With hybrid DFT (HSE06), we obtain for rhombohedral Br6 Cd1 Li2 Pb1 [#146] a theoretical E_gap of 4.0 eV. Calculations on cubic Cu1 In2 [#225] with SevenNet-l3i5 (machine-learned potential) (remark: without LO-TO splitting) yield a highest-frequency Γ mode without LO–TO splitting of 133 1/cm. With DFT (PBEsol), we obtain for tetragonal Ca2 Mg1 N1 Sb1 [#123] a bulk elastic modulus of 68 GPa. Experimentally, S2 Sb2 Se1 (alloy, Pnma) has a band gap of 1.42 eV (film, optical transmission). With PBE0-1/3, we obtain for rhombohedral S2 Sb2 Se1 [#166] (-2.25% (0001) biaxial strain, out-of-plane dimension fixed) a theoretical minimum direct band gap of 1.778 eV. Calculations on tetragonal Ba1 O2 Sc2 [#139] with BLYP yield a V/N of 25 Å3/atom. Calculations on Ba2CoSbO6 [Fm-3m] with DFT (PBEsol) (remark: not the ground state) yield an enthalpy of formation of -2.0 eV/atom. With hybrid DFT (HSE06), we obtain for Ag2Ni2AsP [P4mm] (on the lattice of Rh2Ni2AsP) an electronic density of states near the Fermi level (within about 0.2 eV) of 0.442 states/eV per atom. With r²SCAN+SOC, we obtain for trigonal Bi1 Cd1 Cl6 In1 [#149] an enthalpy of formation of -1.1 eV/atom. Calculations on tetragonal ordered Mg₀.₅Cd₀.₅S [#115] with DFT (PBEsol) yield a frequency of the highest optical mode at Γ in the computed cell of 341.0 1/cm and a ΔE_mix vs. F-43m MgS and F-43m CdS of -0.184 meV per atom. With DFT (PBEsol), we obtain for SrP3 [C2/m] (remark: without LO-TO splitting) a highest-frequency Γ mode without LO–TO splitting of 450 1/cm. With DFT (r2SCAN), we obtain for tetragonal In3 Ru1 [#136] (ε_biax = +2% in the (110) plane) a softest optical mode frequency at q = 0 (negative if unstable) of 45.81 1/cm. Calculations on cubic Cu2 La1 Mg1 [#225] (+3.6% (111) biaxial strain, out-of-plane dimension fixed) with optB88-vdW (remark: doubtful: the result may have an error that comes from the set-up or the analysis) yield a softest optical mode frequency at q = 0 (negative if unstable) of 59.31 1/cm. Calculations on tetragonal Cd1 N2 Si1 [#122] (-2.25% (001) biaxial strain, out-of-plane dimension fixed) with DFT (r2SCAN) yield a theoretical E_gap of 2.4 eV. Calculations on tetragonal Mg1 Pt2 Y1 [#123] with HSEsol+SOC yield an electronic density of states near the Fermi level (within about 0.2 eV) of 0.221 states/eV per atom and a Fermi velocity averaged over the Fermi surface of 8.573 10⁵ m/s. Calculations on hexagonal Au1 C2 Cu1 V4 [#187] with hybrid DFT (HSE06) yield a theoretical E_gap of 0.0 eV. Calculations on InAlTe3 [Cmc21] with rVV10 (remark: doubtful: the gap is so narrow that the bands may be inverted) yield an electron band mass of 0.09 mₑ. With DFT (r2SCAN), we obtain for tetragonal Gd1 H1 O1 [#129] a V/N of 11 Å3/atom. Calculations on tetragonal ordered Zn₂PI₀.₅Br₀.₅ [#82] with DFT (r2SCAN) yield an enthalpy of formation of -0.6 eV/atom. Calculations on orthorhombic Cu1 Pt2 W1 [#47] with hybrid DFT (HSE06) (remark: without LO-TO splitting) yield a highest-frequency Γ mode without LO–TO splitting of 201 1/cm. With PET-OMat-S (machine-learned potential), we obtain for orthorhombic As1 Ru1 Sb1 [#31] (cell parameters taken from NiSbAs) (remark: without LO-TO splitting) a highest-frequency Γ mode without LO–TO splitting of 286 1/cm. With DFT (r2SCAN), we obtain for hexagonal Cu2 La1 Pt3 [#191] (cell parameters taken from LaNi₃Cu₂) an electronic density of states near the Fermi level (within about 0.2 eV) of 0.440 states/eV per atom, a Drude plasma energy ħω_p averaged over directions of 5.181 eV, a Drude plasma frequency for light polarized in the basal plane of 4.431 eV, an intraband plasma energy for polarisation parallel to the c axis of 6.425 eV, a ρ × λ (directional average) of 11.43 10⁻¹⁶ Ω m² and a basal-plane resistivity scaling figure of merit (ρ_0λ) of 14.93 10⁻¹⁶ Ω m². With rVV10, we obtain for tetragonal Nb1 Te2 Ti2 [#139] (cell parameters taken from Hf₂NbTe₂) a mean NN distance of 2.915 Å and an average distance from the Ti site to its 9 nearest neighbors of 2.986 Å. Calculations on rhombohedral Bi1 Cd2 O6 Sc1 [#146] (cell parameters taken from ScZn₂BiO₆) with mBEEF yield a theoretical minimum direct band gap of 2.219 eV. Calculations on W3NbC4 [Cmm2] with hybrid DFT (HSE06) yield an enthalpy of formation of -0.2 eV/atom. With DFT (PBEsol), we obtain for hexagonal lanthanum sesquioxide (under uniaxial strain of -0.75% in the [1-100] direction) an energy relative to the unstrained structure of 0.263 meV per atom and a uniaxial tensile stress (negative in compression) of -0.720 GPa. With optB88-vdW, we obtain for CsRbZn2Bi2 [P4mm] (remark: doubtful: it includes the strain energy of another functional's geometry) an enthalpy of formation of -0.3 eV/atom. Calculations on thortveitite-type indium pyrosilicate with rev-vdW-DF2 yield a theoretical minimum direct band gap of 2.929 eV. Calculations on Heusler YPd₂Sn (external pressure of 10 GPa) with SOGGA yield a softest optical mode frequency at q = 0 (negative if unstable) of 93.62 1/cm. With HSE12s, we obtain for cubic As3 Sc4 Se1 [#221] a theoretical E_gap of 0.0 eV. With hybrid DFT (HSE06), we obtain for tetragonal Ge1 N1 Ni1 Sr1 [#129] (remark: doubtful) an electronic density of states near the Fermi level (within about 0.2 eV) of 0.161 states/eV per atom. Experiment gives CoSi2 (CaF2 type, Fm-3m) a formation enthalpy of -23.6 kcal/mol, or -0.341 eV/atom (298 K). Calculations on orthorhombic cobalt disilicide [#64] with PET-OMat-S (machine-learned potential) yield an enthalpy of formation of -0.4 eV/atom. With DFT (r2SCAN), we obtain for tetragonal Hf4 Si4 Ta1 W3 [#121] (-2.25% (001) biaxial strain, out-of-plane dimension fixed) a softest optical mode frequency at q = 0 (negative if unstable) of -27.53 1/cm.